First-principles data

compound & symmetry & theory & remark & elastic constant C13 [GPa] & elastic constant C33 [GPa] & elastic constant C44 [GPa] & Poisson's ratio (Hill average) & longitudinal speed of sound in a polycrystal [km/s] & transverse speed of sound in a polycrystal [km/s] & expt. \\
\hline
Se (elemental selenium) & P3_121 & GGA-PBE & doubtful: it relaxed to a cell whose proportions differ from the given one's by over 8% & 9.45 & 70.91 & 12.17 & 0.223 & 2.030 & 1.212 & C13 = 25.2 GPa (trigonal, single crystal, 298 K), C33 = 74.1 GPa (hexagonal, single crystal, 300 K), C44 = 18.3 GPa (at room temperature, on a single crystal), Poisson's ratio = 0.27 (from measured elastic constants, ultrasonic), longitudinal speed of sound = 3350 m/s, or 3.35 km/s (293 K); Se (amorphous): transverse speed of sound = 0.96 km/s (290 K) \\